DFT results

formula, space group, case, theory, E_form [eV atom⁻¹], measured
Sc2CI2, R-3m, -, r²SCAN+rVV10, -1.10, -
tetragonal Be2ScB2C, I4/mmm, no spin, r²SCAN, -0.29, -
tetragonal Hg2AgSbI2, I-42d, -, r²SCAN, -0.22, -
Nb2CSb2, R-3m, -, vdW-DF-cx, -0.40, -
Na13Li7As, P4/mmm, -, r²SCAN, -0.10, -
hexagonal CdCsP, P-6m2, -, HSE, -0.38, -
L12 Al3Y, -, -, GGA-PBE, -0.42, Al3Y (P63/mmc): formation enthalpy = -185.6 kJ/mol (Calvet calorimetry)
In3Cr5O12, I213, -, r²SCAN+U, -2.15, -
Nb3As2Se5, I4mm, -, r²SCAN, -0.79, -
rhombohedral Bi2PbCs2Te5, R-3m, -, r²SCAN+rVV10, -0.69, -
rhombohedral NbTlO3, R3m, -, r²SCAN+rVV10, -2.31, -
tetragonal SnHg2Li, P4/mmm, -, r²SCAN, -0.12, -
GaSnO(BO3), Pmn21, -, r²SCAN+rVV10, -2.01, -
monoclinic ZrO(OH)2·6H2O, P2/m, -, r²SCAN+rVV10, -1.35, -
monoclinic Sc3LiNa4F14, C2/m, -, r²SCAN, -3.68, -
monoclinic AuHgAgS2, C2/c, -, r²SCAN, -0.19, -
orthorhombic Al2Tc3MoB4, Pmm2, -, r²SCAN, -0.31, -
wurtz-kesterite SnZnCu2S4, -, -, r²SCAN, -0.57, "SnZnCu2S4 (I-4): formation enthalpy = -468 kJ/mol (at 298 K, by reaction calorimetry from simple sulphides)"
SnS2, I41/amd, -, r²SCAN+rVV10, -0.30, SnS2 (P-3m1): formation enthalpy = -154 kJ/mol (298 K)
rhombohedral LiN, R-3m, -, r²SCAN, -0.30, -
tetragonal In4MgCa, P4/mmm, -, r²SCAN, -0.32, -
rhombohedral TiZrPb2O6, R3m, -, HSE, -2.44, -
NaSc2CF2, P-3m1, -, r²SCAN, -2.20, -